* MgZn$_3$S$_4$ (P3m1), +1% isotropic strain within the (0001) plane: PBEsol volume 20.3 Å³/atom
* Ge6SSe3Te2 (C2/m), at 4.5 GPa: PBEsol volume 21.1 Å³/atom
* HfTaN$_2$ (Amm2), +2% [001] uniaxial strain: PET-OMat-S (machine-learned potential) volume 11.3 Å³/atom
* cubic cesium lithium molybdate: PET-MAD-S 1.6 (machine-learned potential) volume 21.1 Å³/atom
* tetragonal molybdenum disilicide: PBE volume 13.6 Å³/atom; vs observed: volume 13.42 Å³/atom (diffraction)
* orthorhombic tridymite (SiO2) (C2221), -2% uniaxial strain along [001]: non-SCC DFTB (tight binding) volume 13.6 Å³/atom; vs observed: unstrained SiO2 (C2221): volume 15.08 Å³/atom (diffraction)
* B1 strontium sulfide: PET-MAD-S 1.6+D3(BJ) (machine-learned potential) volume 27.2 Å³/atom; vs observed: volume 27.14 Å³/atom (diffraction)
* rock-salt lithium bromide: MACE-MPA-0 (machine-learned potential) volume 21.1 Å³/atom; vs observed: volume 20.81 Å³/atom (diffraction)
* Ba$_3$HfTi$_2$O$_9$ (Cmm2): MACE-MPA-0 (machine-learned potential) volume 13.9 Å³/atom
* Ti$_4$GeSi$_7$ (C2), +1% [001] uniaxial strain: PBEsol volume 14.1 Å³/atom
* Li$_2$Be$_2$CTe (P4mm), at p = 10 GPa: PET-OMat-S (machine-learned potential) volume 11.4 Å³/atom
* TiPd$_2$Zn (P4/mmm), +3% isotropic strain within the (001) plane: PBEsol volume 15.1 Å³/atom
* NaLiMn$_2$S$_4$ (Pm), -1.5% isotropic strain within the (001) plane: MACE-MPA-0 (machine-learned potential) volume 21.5 Å³/atom
* Mo2Ga3 (P4/m): r²SCAN volume 15.2 Å³/atom
* CaTlInN$_2$ (Cm): PET-OMat-S (machine-learned potential) volume 17.2 Å³/atom
* Si$_7$C$_3$Ge$_4$ (R3m), -1% isotropic strain within the (0001) plane: PBE volume 16.2 Å³/atom
* W3Mo5N8 (P-3m1), at 6 GPa: vdW-DF-C09 volume 9.8 Å³/atom
* OsTcO$_6$ (P4/mmm): PET-OMAD-S (machine-learned potential) volume 13.0 Å³/atom
* SiGe7 (Pmm2): Tersoff (force field) volume 22.3 Å³/atom
* Fe2CoNi (Pmma), +2% biaxial strain in the (010) plane: MEAM (force field) (remark: doubtful: it relaxed to a cell whose proportions differ from the given one's by over 8%) volume 11.7 Å³/atom
* Ba$_2$HgCoO$_4$ (P4/mmm): PET-OMat-S (machine-learned potential) volume 19.3 Å³/atom
* Cs$_3$NbAl$_2$C$_3$ (P-62m): PET-OMat-S (machine-learned potential) volume 22.7 Å³/atom
* cubic calcium titanate (Pm-3m): PBEsol volume 11.4 Å³/atom; vs observed: CaTiO3 (Pnma): volume 11.18 Å³/atom (diffraction)
* InGaPAs (P3m1), +2.4% isotropic strain within the (0001) plane: r²SCAN volume 25.2 Å³/atom
* open-framework silicon (Si24), +3% isotropic strain within the (100) plane: r2SCAN+rVV10 volume 22.7 Å³/atom; vs observed: unstrained Si (Fd-3m): volume 20.02 Å³/atom (298 K, diffraction)
* scandia (R-3c), at p = 4 GPa: rigid-ion Morse (force field) volume 11.5 Å³/atom; vs observed: Sc2O3 (Ia-3) at ambient pressure: volume 11.92 Å³/atom (diffraction)
* SrCeCuO$_4$ (I4mm), at p = 5 GPa: PBE volume 12.8 Å³/atom
* AlB$_3$N$_4$ (Imm2), at p = 4.5 GPa: PET-MAD-S 1.6+D3(BJ) (machine-learned potential) volume 8.9 Å³/atom
* rutile (titanium dioxide): PBEsol volume 10.3 Å³/atom; vs observed: volume 10.41 Å³/atom (diffraction)
* YIn$_3$Al$_2$N$_6$ (Cm): PET-OMAD-S (machine-learned potential) volume 14.0 Å³/atom
* LuBa$_2$Cu$_3$O$_6$ (P4/mmm): PET-OMat-S (machine-learned potential) volume 15.0 Å³/atom; vs observed: volume 14.55 Å³/atom (diffraction)
* cubic lithium bismuthide: r²SCAN volume 19.0 Å³/atom